{"formula": "BaFe2PbO6", "sg": "P4/mmm", "case": "-1.6% biaxial strain parallel to (001)", "xc": "RPBE", "density of states within about 0.2 eV of the Fermi level [states/eV per atom]": 0.241, "spin polarisation near the Fermi level [%]": -11.73, "largest spin moment on one atom [μB]": 2.889}
{"formula": "Te3MoO12", "sg": "R-3", "xc": "HSE06@PBE", "calculated band gap [eV]": 3.21}
{"formula": "clinoenstatite (MgSiO3)", "sg": "P21/c", "case": "-1.6% biaxial strain in the (010) plane", "xc": "rigid-ion Morse (force field)", "energy relative to the unstrained cell [meV/atom]": 3.850, "mean in-plane stress, positive in tension [GPa]": -3.745}
{"formula": "ZrSn3S8", "sg": "R-3m", "case": "+1.6% uniaxial strain along [0001], other dimensions held", "xc": "DFT-PBE", "remark": "without LO-TO splitting", "top optical phonon [cm-1]": 312}
{"formula": "Cu2Te", "sg": "C2/c", "xc": "DFT-PBE", "volume [Å³/atom]": 24.9}
{"formula": "Pt10HgPbSi2", "sg": "Pmmm", "case": "-1% biaxial strain parallel to (100)", "xc": "PET-OMat-S (machine-learned potential)", "energy relative to the unstrained cell [meV/atom]": 1.737, "mean in-plane stress, positive in tension [GPa]": -1.729}
{"formula": "galena (PbS)", "sg": "Fm-3m", "case": "+1% biaxial strain in the (001) plane", "xc": "DFT (LDA)", "lowest optical phonon at the zone centre (negative if imaginary) [cm⁻¹]": 26.40}
{"formula": "L1₂-ordered AgPt3", "case": "ε_[001] = -4.5%, uniaxial", "xc": "PW91", "density of states within about 0.2 eV of the Fermi level [states/eV per atom]": 0.903, "mean Fermi velocity [10⁵ m/s]": 4.182}
{"formula": "orthorhombic PdSn", "xc": "TPSS", "density of states within about 0.2 eV of the Fermi level [states/eV per atom]": 0.234}
{"formula": "SiO2", "sg": "P6222", "xc": "DFT-PBE", "energy of formation [eV/atom]": -2.77, "experimental value": "SiO2 (alpha quartz, P3121): formation enthalpy -910.94 kJ/mol, or -3.1471 eV/atom"}
{"formula": "Al2NP", "sg": "P-4m2", "case": "biaxially strained by +2.4% in the (110) plane, cell otherwise fixed", "xc": "DFT-PBE", "remark": "without LO-TO splitting", "top optical phonon [cm-1]": 474}
{"formula": "CoZnO2", "sg": "P-6m2", "xc": "DFT (LDA)", "net moment [μB/atom]": 0.72}
{"formula": "BaMoP2O8", "sg": "C2/m", "case": "biaxially strained by +2% in the (001) plane, cell otherwise fixed", "xc": "DFT-PBEsol", "remark": "doubtful", "density of states within about 0.4 eV of the Fermi level [states/eV per atom]": 0.237, "spin polarisation near the Fermi level [%]": 99.05}
{"formula": "SnZnTe2", "sg": "R-3m", "xc": "MACE-MPA-0 (machine-learned potential)", "bulk modulus [GPa]": 46}
{"formula": "In2Ga3AlN6", "sg": "P3m1", "xc": "SevenNet-0+D3(BJ) (machine-learned potential)", "lowest optical phonon at the zone centre (negative if imaginary) [cm⁻¹]": 56.78}
{"formula": "Ti6GaAlC2", "sg": "P4/mmm", "xc": "PET-OMat-S (machine-learned potential)", "lowest optical phonon at the zone centre (negative if imaginary) [cm⁻¹]": 148.7}
{"formula": "Sn4SSe2Te", "sg": "Pmm2", "case": "-2% biaxial strain parallel to (001)", "xc": "DFT-PBEsol", "longest distance from Sn to its first shell of neighbours [Å]": 3.204, "strain normal to the (001) plane [%]": 1.515}
{"formula": "chalcopyrite CuGaS2", "xc": "DFT-PBE", "hole mass (harmonic mean over directions) [m_e]": 0.332, "experimental value": "hole mass 0.69 m_e (single crystal, Hall-effect analysis)"}
{"formula": "ordered InSe0.75S0.25", "sg": "P3m1", "case": "P3m1 ordered phase, 0% dissimilar pairs", "xc": "PET-OMat-S+D3(BJ) (machine-learned potential)", "volume [Å³/atom]": 28.5}
{"formula": "Ta2WTiSi4", "sg": "Pmm2", "xc": "DFT-PBE", "density of states within about 0.2 eV of the Fermi level [states/eV per atom]": 0.442}
{"formula": "Rb2GeS3", "sg": "C2/m", "case": "+4.5% biaxial strain parallel to (001)", "xc": "AM05", "calculated smallest direct gap [eV]": 2.237}
{"formula": "KLaSn2O6", "sg": "P4/mmm", "xc": "MACE-MPA-0 (machine-learned potential)", "lowest optical phonon at the zone centre (negative if imaginary) [cm⁻¹]": 48.58}
{"formula": "HfPtS2Se2", "sg": "P2/m", "xc": "DFT (LDA)", "hole mass (harmonic mean over directions) [m_e]": 0.487}
{"formula": "ZrWN2", "sg": "P-6", "xc": "DFT-PBEsol", "volume [Å³/atom]": 11.6}